First-principles data

* YHOSe (No. 11): DFT (PBEsol) lowest optical phonon at the zone centre (negative if imaginary) 92.23 cm⁻¹
* K₂GaBC₂ (No. 12): r²SCAN+D3(BJ) formation energy 0.31 eV/atom
* Sc2Pt4Cu2B (I4/mmm): DFT (PBEsol) formation energy -0.72 eV/atom
* MoZnAl2 (I-4m2): mBEEF volume 14.3 Å³/atom
* MgZr₃Cu₂NiAl₂ (No. 38): AM05 formation energy -0.37 eV/atom
* ordered In₀.₈Al₀.₂N (No. 160): GFN1-xTB (tight binding) volume 16.4 Å³/atom
* Gd2O2Se (P-3m1): RS-DDH net magnetic moment 2.80 μB/atom
* CsAg₃Br₄ (No. 221): WC (remark: doubtful: it includes the strain energy of another functional's geometry) energy of mixing from AgBr and CsBr in the Fm-3m structure 276.8 meV/atom
* TiW₄ (No. 87): EAM (force field) elastic constant C44 140.0 GPa, Poisson's ratio (Hill average) 0.277, longitudinal speed of sound in a polycrystal 5.099 km/s, transverse speed of sound in a polycrystal 2.834 km/s, elastic Debye temperature 371.5 K
* SiTe₂ (No. 122): SCAN+rVV10 volume 33.3 Å³/atom
* Z phase (NbCrN): hybrid DFT (HSE06) density of states within about 0.2 eV of the Fermi level 0.300 states/eV per atom
* Ca₃Cd₆BiSb₂ (No. 12): DFT (PBEsol) lowest optical phonon at the zone centre (negative if imaginary) 26.86 cm⁻¹
* 1T-TaS₂ (No. 164), +2.4% uniaxial strain along [11-20]: rVV10 lowest optical phonon at the zone centre (negative if imaginary) 197.9 cm⁻¹
* NiGaSn (No. 216): SCAN density of states within about 0.2 eV of the Fermi level 0.321 states/eV per atom, mean Fermi velocity 10.19 10⁵ m/s
* ordered Cs₀.₅Na₀.₅AgTe (No. 164): DFT (PBEsol) hole mass (harmonic mean over directions) 0.150 m_e, shear modulus (Hill average) 14.95 GPa, Young's modulus (Hill average) 38.26 GPa, elastic constant C11 72.50 GPa, elastic constant C12 26.43 GPa
* BeHgCdSe₃ (No. 44): r²SCAN50 calculated smallest direct gap 3.671 eV
* RbAuO2 (C2/m): hybrid DFT (HSE06) formation energy -0.70 eV/atom
* TaAuPtPd (No. 119): SevenNet-0 (machine-learned potential) lowest optical phonon at the zone centre (negative if imaginary) 72.31 cm⁻¹
* orthorhombic ZnSiN₂, +3.6% shear strain between [001] and [100]: DFT (PBEsol) static dielectric constant 9.8
* beta-NbNO: DFT (PBEsol) static dielectric constant 31.0
* ZrNbMoN₃ (No. 182): DFT (PBEsol) lowest optical phonon at the zone centre (negative if imaginary) 147.4 cm⁻¹, resistivity from phonons at 300 K (in the basal plane) 39.11 μΩ cm, resistivity from phonons at 300 K (along c) 44.58 μΩ cm, electron-phonon coupling constant λ 0.465, electrons' mean free path at 300 K 5.987 nm
* YIn₃GaN₅ (No. 160), on the lattice of ScIn3GaN5: hybrid DFT (HSE06) calculated smallest direct gap 1.453 eV
* SrAg₅In (No. 119): DFT (PBEsol) (remark: without LO-TO splitting) highest zone-center phonon frequency 197 cm-1
* SrZnCu₂As₂ (No. 164): hybrid DFT (HSE06) density of states within about 0.2 eV of the Fermi level 0.025 states/eV per atom
* cubic inverse perovskite Ca₃GeO, +1.5% uniaxial strain along [001]: PET-OMat-S (machine-learned potential) energy relative to the unstrained cell 1.566 meV/atom, uniaxial stress, positive in tension 1.576 GPa
* Mg₃Ir₂RhSi₃ (No. 189): PET-OMAD-S (machine-learned potential) formation energy -0.55 eV/atom
* LaZr₃Al₈ (No. 156): PET-OMat-S (machine-learned potential) bulk modulus 92 GPa
* Cs₂Al₂As₂S (No. 12), at 4 GPa: WC volume 25.9 Å³/atom
* CS₁₄ (No. 166), at 3 GPa: vdW-DF-cx volume 21.1 Å³/atom; vs experiment: CS14 (R-3m) at ambient pressure: volume = 25.30 Å³/atom (diffraction)
* Ca2ZnWO6 (I4/m): DFT (LDA) calculated band gap 2.92 eV
* TiNbN₂ (No. 141): hybrid DFT (HSE06) density of states within about 0.2 eV of the Fermi level 0.366 states/eV per atom
* Sc3RhGa2 (P4/mmm): hybrid DFT (HSE06) density of states within about 0.2 eV of the Fermi level 0.316 states/eV per atom